Calculated properties

NaLuS2 (space group R-3m) by PBEsol+D3 -> minimum optical phonon frequency ω_min at the Γ point (imaginary modes negative) 141.4 cm-1
tapiolite FeTa2O6 by DFT (PBE) -> mean atomic volume 11.9 Å3/atom; vs expt.: volume = 11.58 Å³/atom (diffraction)
zincblende Si0.5Sn0.5 by HSE06 hybrid DFT -> computed lowest direct bandgap 1.107 eV
MnS (space group Cmc2_1), +1.5% uniaxial strain along [100] by DFT-LDA (remark: doubtful) -> directionally averaged hole effective mass (harmonic mean) 1.097 m_e
Li2TaNbO6 (space group Amm2) by AM05 -> mean atomic volume 14.2 Å3/atom
LiMnO2 (space group Pmmn) by LAK -> computed bandgap energy 1.68 eV
ordered W0.25Mo0.75S2 (space group P-6m2) by GFN1-xTB (tight binding) (remark: doubtful: it relaxed to a cell whose proportions differ from the given one's by over 8%) -> elastic tensor component C13 12.23 GPa, elastic tensor component C33 82.65 GPa, elastic tensor component C44 7.82 GPa, Poisson's ratio (Hill) 0.291
GeSb2Te4, 2D sheet by DFT (PBE) (remark: doubtful) -> electron affinity (EA) 4.25 eV
Hf2CN (space group C2/m), -3% uniaxial strain along [100] by PET-OMat-S (machine-learned potential) -> mean atomic volume 11.9 Å3/atom
MnNbP2 (space group P-3m1) by PET-OMat-S (machine-learned potential) -> shear modulus (VRH average) 90.31 GPa, VRH Young's modulus 222.8 GPa, elastic tensor component C11 181.9 GPa, elastic tensor component C12 67.34 GPa, elastic tensor component C13 136.3 GPa, elastic tensor component C33 349.8 GPa
ZnSnN2 (space group R3m) by MACE-MPA-0 (machine-learned potential) -> mean atomic volume 14.1 Å3/atom
In7BP6As2 (space group Pm) by MACE-MPA-0+D3(BJ) (machine-learned potential) -> mean atomic volume 24.5 Å3/atom
Ca2BiCl (space group P3m1) by PET-MAD-S 1.6 (machine-learned potential) -> bulk modulus B0 25 GPa
Co3Pt2Ni3 (space group P-4m2), -2% biaxial strain in the (001) plane by CHGNet 0.3.0 (machine-learned potential) -> mean atomic volume 12.0 Å3/atom
NbC (space group P-6m2), on the lattice of NbN by DFT (PBEsol) -> DOS near EF (about ±0.2 eV) 0.737 states/eV per atom, avg. Fermi velocity vF 4.041 10⁵ m/s
Y2CoTiO6 (space group Fm-3m) by DFT (PBEsol) -> mean atomic volume 10.7 Å3/atom
Ga3AlO6 (space group Cm) by DFT (PBEsol) -> cell parameter a 12.20 Å, b 3.025 Å, lattice constant c 5.768 Å, density 5.333 g/cm³, average nearest-neighbor distance ⟨dNN⟩ 1.836 Å, lattice parameter β (conventional cell) 103.6 deg
ordered W0.8Mo0.2C (space group Cm) by r2SCAN meta-GGA -> mean atomic volume 10.4 Å3/atom
Pb2ZrTiO6 (space group Pmm2), started as Pm by DFT (PBE) -> total energy with respect to the Pmm2 structure 0.00 meV/atom
TiSi (space group Cmmm), +1.6% biaxial strain in the (010) plane, other dimensions held by AM05 -> DOS near EF (about ±0.2 eV) 0.541 states/eV per atom, E_strain 7.139 meV/atom, half-trace of the in-plane stress tensor (compression negative) 5.364 GPa
Pb4HgSnTe6 (space group P-3m1) by DFT (PBE) -> mean atomic volume 33.7 Å3/atom
ordered PtGe0.375Si0.625 (space group Pm), -0.5% biaxial strain in the (001) plane by DFT (PBE) -> mean atomic volume 15.8 Å3/atom
Mg3Zn2CdS3Se3 (space group P31m), +1.2% uniaxial strain along [0001] by PBEsol+U -> conduction-band effective mass 0.16 m_e
diamond cubic Sn by AM05 -> bulk modulus B0 40 GPa; vs expt.: bulk modulus = 42.6 GPa (α (diamond cubic))
SrMn2Si2 (space group P4mm) by PET-OMat-S (machine-learned potential) -> elastic tensor component C11 74.41 GPa, elastic tensor component C12 11.94 GPa, elastic tensor component C13 36.57 GPa, elastic tensor component C33 71.18 GPa, elastic tensor component C44 -26.04 GPa
PbRuO3 (space group Imma) by r2SCAN meta-GGA -> DOS near EF (about ±0.4 eV) 0.352 states/eV per atom, degree of spin polarisation around EF -62.87 %, maximum site-projected spin moment 1.087 μ_B
Cu4SnSiO8 (space group P2/m) by DFT (PBE) -> DOS near EF (about ±0.4 eV) 0.542 states/eV per atom
Dy3EuPd4Ge4 (space group Pmmn) by PBE+U -> cell parameter a 4.456 Å, b 14.26 Å, lattice constant c 7.638 Å
GaAlSb2 (space group P-4m2) by SevenNet-0+D3(BJ) (machine-learned potential) -> minimum optical phonon frequency ω_min at the Γ point (imaginary modes negative) 68.46 cm-1
WZ InP by GLLB-SC -> computed lowest direct bandgap 1.447 eV; vs expt.: InP (P63mc): band gap = 1.42 eV (nanostructure, 300 K, photoluminescence)
Mo4Se7S, sheet, -1% biaxial strain in its plane by CHGNet 0.3.0 (machine-learned potential) -> E_strain 3.105 meV/atom, mean in-plane 2D stress (positive = tensile) -1.530 N/m
Na3SbSeS3 (space group R3m), -2.25% biaxial strain in the (0001) plane, other dimensions held by mBJ -> directionally averaged hole effective mass (harmonic mean) 1.091 m_e